First-principles data

According to DD-PBE0, a tellurium-on-chlorine substitution (site 2 of 3) in α-technetium trichloride (1 in 18) (remark: doubtful: the cells may be in different spin or electronic states, so their differences needn't come from the stated change) has a calculated largest eigenvalue gap in the neighborhood of the Fermi level of 1.604 eV and a calculated HOMO-LUMO energy gap ΔEHL of 1.604 eV.

According to GGA-PBEsol, a tin-on-phosphorus substitution in beta-SrGeP2O8 (1 in 8) has a calculated largest eigenvalue gap in the neighborhood of the Fermi level of 3.370 eV and a calculated HOMO-LUMO energy gap ΔEHL of 0.147 eV.

At the GGA-PBEsol level, the neutral oxygen vacancy (next to 4 Zn) in MgZn5O6 in P2 (24-atom cell) (remark: doubtful: it relaxed to a cell whose proportions differ from the given one's by over 8%) shows a calculated largest eigenvalue gap in the neighborhood of the Fermi level of 1.670 eV and a calculated HOMO-LUMO energy gap ΔEHL of 1.670 eV.

According to HSE, ZrVSi2O7 in C2 has a calculated largest eigenvalue gap in the neighborhood of the Fermi level of 2.526 eV, a calculated HOMO-LUMO energy gap ΔEHL of 2.526 eV and a highest spin moment of any atom of 2.639 μB.

At the HSE level, a neutral interstitial copper atom in B6P5Sb in Cm (48-atom cell) shows a calculated largest eigenvalue gap in the neighborhood of the Fermi level of 1.170 eV and a calculated HOMO-LUMO energy gap ΔEHL of 0.000 eV.

According to HSE, neutral arsenic on the antimony site (site 2 of 2) in B4PAsSb2 in R3m (32-atom cell) has a calculated largest eigenvalue gap in the neighborhood of the Fermi level of 1.234 eV and a calculated HOMO-LUMO energy gap ΔEHL of 1.234 eV.

At the HSE level, a phosphorus-on-selenium substitution in sodium hydrogen selenide in Ama2 (1 in 16) shows a calculated largest eigenvalue gap in the neighborhood of the Fermi level of 1.769 eV, a calculated HOMO-LUMO energy gap ΔEHL of 1.769 eV and a M_tot per cell of 1 μB.

According to r²SCAN, the neutral oxygen vacancy (next to 1 Hf, 1 Si and 1 Ti) in HfTiSi2O8 in Immm (48-atom cell) (remark: doubtful: the moment doesn't fit the electron count, so bands are partly filled on this k-mesh) has a calculated largest eigenvalue gap in the neighborhood of the Fermi level of 1.211 eV and a calculated HOMO-LUMO energy gap ΔEHL of 0.000 eV.

At the HSE level, a barium-on-potassium substitution in KCuS in P6_3/mmc (1 in 8) shows a calculated largest eigenvalue gap in the neighborhood of the Fermi level of 1.576 eV and a calculated HOMO-LUMO energy gap ΔEHL of 0.000 eV.

At the HSE level, the neutral phosphorus vacancy (site 4 of 4) in GaAl5P4As2 in P3m1 (36-atom cell) (remark: doubtful) shows a calculated largest eigenvalue gap in the neighborhood of the Fermi level of 0.761 eV and a M_tot per cell of 1 μB.

At the r²SCAN level, Cu2InAlO4 in Pmma shows a calculated largest eigenvalue gap in the neighborhood of the Fermi level of 1.278 eV and a calculated HOMO-LUMO energy gap ΔEHL of 1.278 eV.

According to DD-RSH-CAM, a neutral Ca-on-Mg antisite in Ca2Mg2CuP3 in P63/mmc (48-atom cell) (remark: doubtful) has a calculated largest eigenvalue gap in the neighborhood of the Fermi level of 1.291 eV.

At the r²SCANh level, Ga substituting for Ag in delafossite AgInO2 in R-3m (1 in 7) shows a calculated largest eigenvalue gap in the neighborhood of the Fermi level of 0.975 eV and a calculated HOMO-LUMO energy gap ΔEHL of 0.975 eV. In the lab, undoped AgInO2 (α, delafossite, R-3m) shows a band gap of 1.92 eV.

According to DD-RSH-CAM, neutral nickel on the chromium site in Na2NiCrF7 in Imma (44-atom cell) (remark: not the ground state) has a calculated largest eigenvalue gap in the neighborhood of the Fermi level of 8.826 eV, a calculated HOMO-LUMO energy gap ΔEHL of 0.646 eV, a M_tot per cell of 18 μB and a highest spin moment of any atom of 2.654 μB.

At the r²SCAN level, an oxygen-on-sulfur substitution (2-fold site) in PdGeS2Se in C2/m (1 in 12) shows a calculated largest eigenvalue gap in the neighborhood of the Fermi level of 1.284 eV and a calculated HOMO-LUMO energy gap ΔEHL of 1.284 eV.

At the HSE level, Co substituting for Zn (site 1 of 2) in Zn3V2O8 in Cmce (1 in 6) shows a calculated largest eigenvalue gap in the neighborhood of the Fermi level of 3.824 eV, a calculated HOMO-LUMO energy gap ΔEHL of 3.824 eV, a M_tot per cell of 3 μB and a highest spin moment of any atom of 2.685 μB. Experiment gives undoped Zn3V2O8 (Cmce) a band gap of 2.96 eV (powder, UV-vis absorption edge with integrating sphere).

According to DD-RSH-CAM, Cr substituting for Cd in Cu2CdSiS4 in Pmn21 (1 in 4) has a calculated largest eigenvalue gap in the neighborhood of the Fermi level of 2.843 eV, a calculated HOMO-LUMO energy gap ΔEHL of 2.843 eV, a M_tot per cell of 4 μB and a highest spin moment of any atom of 3.610 μB. In the lab, undoped Cu2CdSiS4 (wurtz-stannite, Pmn21) shows a band gap of 2.45 eV (300 K, indirect).

According to r²SCAN, a tellurium-on-antimony substitution (8-fold site) in RaSrCdSb2 in Cmc2_1 (1 in 12) has a calculated largest eigenvalue gap in the neighborhood of the Fermi level of 0.699 eV and a calculated HOMO-LUMO energy gap ΔEHL of 0.000 eV.

At the GGA-PBEsol level, a neutral O vacancy in H6Cu3ZnO6Cl2 in P-3m1 (36-atom cell) shows a calculated largest eigenvalue gap in the neighborhood of the Fermi level of 1.576 eV and a calculated HOMO-LUMO energy gap ΔEHL of 0.179 eV.

At the HSE level, Ta substituting for Ga (site 2 of 2) in monoclinic Ga2S3 in Cc (1 in 12) shows a calculated largest eigenvalue gap in the neighborhood of the Fermi level of 1.318 eV, a calculated HOMO-LUMO energy gap ΔEHL of 1.249 eV, a M_tot per cell of 2 μB and a highest spin moment of any atom of 0.952 μB. Measurements on undoped Ga2S3 (monoclinic, Cc) find a band gap of 3.05 eV (single crystal, 300 K, thermoreflectance).

According to GW (G0W0@r²SCAN), a chlorine-on-sulfur substitution (site 2 of 3) in La3AgSnS7 in P6_3 (1 in 14) (remark: doubtful) has a calculated largest eigenvalue gap in the neighborhood of the Fermi level of 1.233 eV.

At the HSE06+SOC level, Rb2PdBr4Cl2 in I4/mmm shows a calculated largest eigenvalue gap in the neighborhood of the Fermi level of 1.387 eV and a calculated HOMO-LUMO energy gap ΔEHL of 1.387 eV.

At the SCAN+rVV10 level, the neutral bismuth self-interstitial in double perovskite cesium sodium bismuth chloride (30-atom cell) shows a calculated largest eigenvalue gap in the neighborhood of the Fermi level of 2.478 eV and a calculated HOMO-LUMO energy gap ΔEHL of 0.000 eV. Experimentally, undoped Cs2NaBiCl6 (Fm-3m) has an optical gap of 3.42 eV (UV-vis absorption).

At the HSE level, the neutral oxygen vacancy (site 5 of 6) in MgCdZn4O6 in Pm (24-atom cell) shows a calculated largest eigenvalue gap in the neighborhood of the Fermi level of 1.940 eV and a calculated HOMO-LUMO energy gap ΔEHL of 1.940 eV.